Simulation summary

According to r2SCAN+U+rVV10, MnV₂O₃(OH)₃ (P1) has a density of 3.76 g/cm³ and an energy above competing phases of 48 meV/atom. At the r2SCAN+U fit to orders level, K₂Mn₃F₁₂ (R3̄m) (transition: Curie) shows a Curie-Weiss temperature by the fit to orders of 342 K and a magnon bandwidth by the fit to orders of 99 meV. At the hybrid DFT (HSE06) level, TlHg₂AsBr₂ (I4̄2d) shows a theoretical least direct gap of 1.83 eV. At the DFT (r2SCAN) level, magnesium (Pm3̄n) shows a magnetic moment of 0.00 μB per atom. At the r2SCAN+rVV10 level, BaMgAs₂S₅ (C2) shows a density of 3.30 g/cm³, an energy above competing phases of 75 meV/atom and a cohesive energy of 3.84 eV/atom. According to DFT (r2SCAN), Cs2RuH6Te (P-3m1) has a density of 4.04 g/cm³, an energy above competing phases of 230 meV/atom and a cohesive energy of 2.54 eV/atom. According to DFT (r2SCAN), Na₂RhO₃ (C2/m) (remark: the magnetic order is undecided) has a magnetic moment of 0.17 μB per atom. According to hybrid DFT (HSE06), Ra₂LaBiO₆ (C2/m) has a theoretical band gap of 3.54 eV. At the DFT (r2SCAN) level, Mn₆Pt₉Zn₂Ga₂ (P4mm) shows a formation energy of -0.69 eV per atom. At the DFT (r2SCAN) level, ordered W₂Ge₀.₅Si₀.₅ (I422) shows a shear modulus of 114 GPa and a Young's modulus of 301 GPa. At the DFT (PBE) level, PdCr₂O₆ (P4₂/mnm) shows a largest atomic moment of 1.43 μB, a magnetisation of 0.00 T, a size of the spin polarisation at Fermi level of 0.0 % and a lead of parallel spins over the best other order of -36 meV per magnetic atom. According to DFT (PBE), LaPtAg₂ (Cmcm) has a formation energy of -0.53 eV per atom. According to r2SCAN+U, KYCo₂O₅ (P2/c) has a magnetic moment of 0.00 μB per atom. At the DFT (PBE) level, Rb2NaLuCl6 (Fm-3m) shows a formation energy of -2.13 eV per atom. At the hybrid DFT (HSE06) level, TaI₃Br (C2/m) shows a theoretical band gap of 1.18 eV. According to DFT (r2SCAN), BaLa₂O₄ (Cmcm) has a density of 6.18 g/cm³, an energy above competing phases of 39 meV/atom and a cohesive energy of 6.43 eV/atom. At the hybrid DFT (HSE06) level, KAg₃S₂ (P3̄m1) shows a theoretical least direct gap of 3.06 eV and a density of 3.97 g/cm³. According to hybrid DFT (HSE06), Cs₂PtBrCl₃ (Amm2) has a theoretical least direct gap of 3.42 eV. At the DFT (r2SCAN) level, Mg₂CdWN₄ (Pmn2₁) shows a density of 6.10 g/cm³, an energy above competing phases of 45 meV/atom and a cohesive energy of 4.72 eV/atom. At the PBE0 level, strontium hexafluorotitanate (R3̄) shows a magnetic moment of 0.00 μB per atom. According to DFT (r2SCAN), B5SeS4 (P-1) has a magnetic moment of 0.00 μB per atom. According to an independent-particle absorption spectrum (r2SCAN+rVV10, shifted to HSE06's gap), Cs₂LaIO₆ (Fm3̄m) (gap: HSE06, wavelength: 589, thickness: 500) has a Abbe number of 39.4. According to r2SCAN+rVV10, Mg₂ZnS₂Br₂ (P3m1) has a magnetic moment of 0.00 μB per atom. At the DFT (r2SCAN) level, Rb₃La₂Ta₃O₁₂ (R3m) shows a formation energy of -3.05 eV per atom. According to optB86b-vdW, Li₂ErBiTe₄ (R3̄m) (remark: 4f moments left out) has a magnetic moment of 0.00 μB per atom. According to r2SCAN+rVV10, C₂ONBr (P1̄) has a magnetic moment of 0.00 μB per atom. According to DFT (PBE), Rb3Au7 (Cmmm) has a theoretical band gap of 0.00 eV. At the DFT (r2SCAN) level, Mn₆NiSb₆ (P6̄2m) shows a volume of 20.2 Å³ per atom. At the DFT (PBE) level, Mn₂GeSe₄ (P4̄2m) shows a magnetic moment of 0.00 μB per atom. According to DFT (r2SCAN), Na₄CoO₄ (P2₁/c) has a largest atomic moment of 2.94 μB, a magnetisation of 0.00 T and a lead of parallel spins over the best other order of -13 meV per magnetic atom. In the lab, Fe2TeO6 (P42/mnm) shows an ordered moment of 4.19 μB (powder, for Fe, 4.2 K, neutron diffraction). At the r2SCAN+U+rVV10 level, iron tellurate (P2₁) shows a largest atomic moment of 3.90 μB, a magnetisation of 0.00 T and a lead of parallel spins over the best other order of -144 meV per magnetic atom. According to r2SCAN+U, LiMnCl₄ (P2₁2₁2) has a density of 2.60 g/cm³.